1. MgZn2O3 (space group P3m1), +1.5% uniaxial strain along [0001]: PBE0 calculated minimum direct energy gap 3.654 eV; vs measured: MgZn2O3 (alloy, P63mc): band gap 3.99 eV (film, optical transmission)
2. ZrNbSi (space group P3m1): PBEsol (remark: doubtful) intrinsic resistivity at 300 K 24.1 micro-ohm cm